Simulation summary

HSE06 gives ordered K1.5Li0.5O [Pn-3m] (remark: doubtful: the cell and its end members may not have kept one structure) a ΔH_mix relative to Li2O (Fm-3m) and K2O (Fm-3m) of 260.4 meV atom⁻¹.

r²SCAN+SOC predicts that Zn3AuPt2 [P4/mmm] (P = 3 GPa) has a mean atomic volume of 14.4 Å³ per atom.

PBEsol predicts that PbCa3S4 [P4/mmm] (P = 6 GPa) (remark: doubtful) has an ε(0) of 18.3.

Experimentally, PbCsCO3F (P-6m2) has a highest zone-centre phonon of 1407 cm⁻¹ (vibrational spectroscopy). PBEsol gives PbCsCO3F [P-6m2] (remark: without LO-TO splitting) an ω_max(Γ) of 1411 cm⁻¹.

r2SCAN predicts that Rb2AgRhH6 [P-3m1] (-3% biaxial strain in the (0001) plane) has a mean atomic volume of 15.4 Å³ per atom.

r2SCAN predicts that AuLa2LiO2Te2 [P-4m2] (remark: without LO-TO splitting) has an ω_max(Γ) of 408 cm⁻¹.

MACE-MPA-0 (machine-learned potential) gives BaRuAs [P4/nmm] an elastic constant C44 of 0.72 GPa and a Poisson's ratio (Hill) of 0.309.

HSE06 predicts that Bi2Mn2Ba [P-3m1] (remark: not the ground state) has an enthalpy of formation of -0.53 eV per atom.

TM predicts that Mg2PtZn [P4/mmm] has a density of states N(E) averaged over approximately EF ± 0.2 eV of 0.301 states/eV per atom.

HSE06 gives ordered BaTeSe0.5S1.5 [Fmm2] a calculated VBM–CBM gap of 0.00 eV.

HSE06 gives Cd3SnSeTe3 [R3m] an enthalpy of formation of -0.46 eV per atom.

LDA gives Ti3Ta2CN4 [P-6m2] a density of states N(E) averaged over approximately EF ± 0.2 eV of 0.805 states/eV per atom and a maximum spin magnetic moment on a single atom of 0.001 μB.